Calculated properties

According to r²SCAN+rVV10, the (0001) face of NbTi2Te6 in P-31m, trigonal has an E_vac − EF of 4.89 eV.

At the r2SCAN level, Re4Mo3Al4NaO27 in Pmc2_1, orthorhombic shows an E_f of -2.22 eV atom⁻¹.

According to r²SCANh, of the electrons alone, at long wavelengths, Ti3GeO8 in Cmmm, orthorhombic has an optical anisotropy Δn of 0.205 and a refraction index of 2.393.

At the r2SCAN level, WMgCaBaN4 in P2_1/c, monoclinic shows a computed bandgap energy of 2.42 eV.

According to r²SCAN with the coupling to phonons, Zr5KN6 in P-3m1, trigonal has a r2SCAN Sommerfeld coefficient of 11.42 mJ/(mol K²).

At the r2SCAN level, KTe2 in C2/c, monoclinic shows a net magnetic moment μ of 0.00 μB per atom.

According to r2SCAN, ScNb2CN2 in P-3m1 has a bulk elastic modulus of 271 GPa.

At the r²SCAN+rVV10 level, In7YN8 in P3m1, trigonal shows a shear modulus G of 49 GPa and an elastic modulus (E) of 132 GPa.

At the Eliashberg theory (on r²SCAN's linear response, with PBEsol's spin-orbit correction) level, Zr5MgSb2 in P-4m2, tetragonal (spin-orbit: if heavy) shows a coherence length ξ of the defect-free superconductor from r2SCAN, with any correction for spin-orbit interaction of 103 nm, a r2SCAN pairing gap variation over the Fermi surface, with spin-orbit correction if any of 46 % and a λ × mean-squared phonon energy from r2SCAN (SOC correction included, if any) of 171 meV².

At the r2SCAN level, V2Ir2Ge9 in Imm2 shows an E_f of -0.18 eV atom⁻¹.

According to HSE06 with spin-orbit coupling where it matters, at 300 K, P4S6 in F-43m, cubic has a HSE06 electron DOS mass of 1.88 m₀.

At the r²SCAN+rVV10 level, Sc3PbBiTe in P63mc shows a cell volume per atom of 26.6 Å3/atom.

According to r2SCAN, the (21-30) face of PaB12 in P6_3/mmc, hexagonal has an E_surf of 2.46 J/m².

According to r2SCAN, Ti2CS MAX phase has a cell volume per atom of 12.5 Å3/atom. Experimentally, it has a volume of 12.49 Å³/atom (diffraction).

At the rev-vdW-DF2 level, SbSe in P-3m1, trigonal shows an E_f of -0.21 eV atom⁻¹.

According to r²SCAN, with independent particles, Bi3Al2GaInAs in Cm, monoclinic (gap: HSE06) has a layer thickness d (OD = 3, λ = 193 nm) of 53 nm, a thin-film refractive index (n) at λ = 193 nm of 0.86 and an extinction coefficient k of the film at 193 nm of 2.14.

At the rev-vdW-DF2 level, PbICl in Pnma, orthorhombic shows a volumetric mass density of 6.76 g/cm^3 and an energy relative to the most stable decomposition products of -2 meV atom⁻¹.

According to r²SCAN+U, V6Ir5AlO24 in Cmm2, orthorhombic has a shear modulus G of 113 GPa and an elastic modulus (E) of 296 GPa.

According to r2SCAN, Sc3SiS2 in Immm, orthorhombic has a cell volume per atom of 18.7 Å3/atom.

According to r2SCAN, Sc2InN in P63/mmc has a volumetric mass density of 5.30 g/cm^3, an energy relative to the most stable decomposition products of 39 meV atom⁻¹, an atomization energy per atom of 5.14 eV atom⁻¹ and a DOS at EF of 0.54 per eV per atom.

At the r2SCAN level, RuCuO2 in P2_1/m, monoclinic (element: O, hole: whole) shows a first peak position above the first inflection point of 2.2 eV.

At the r²SCAN+rVV10 level, HgSn2Se3 in C2/m shows a cell volume per atom of 26.5 Å3/atom.

At the r2SCAN level, LiCu2AlS4 in I-4 shows an energy width ΔE of the transparent range above the lowest plasmon resonance of 0.00 eV, a width of the spectral range with hyperbolic behavior of 0.00 eV, a chroma in the L*a*b* color space of 19, a L* colour parameter of 30, an a* (+ red, − green) of 17 and a b* (yellowness/blueness) of -8.

According to r²SCAN with the coupling to phonons, Bi4Sm3 in P4/nmm, tetragonal has a r2SCAN Sommerfeld coefficient of 18.16 mJ/(mol K²).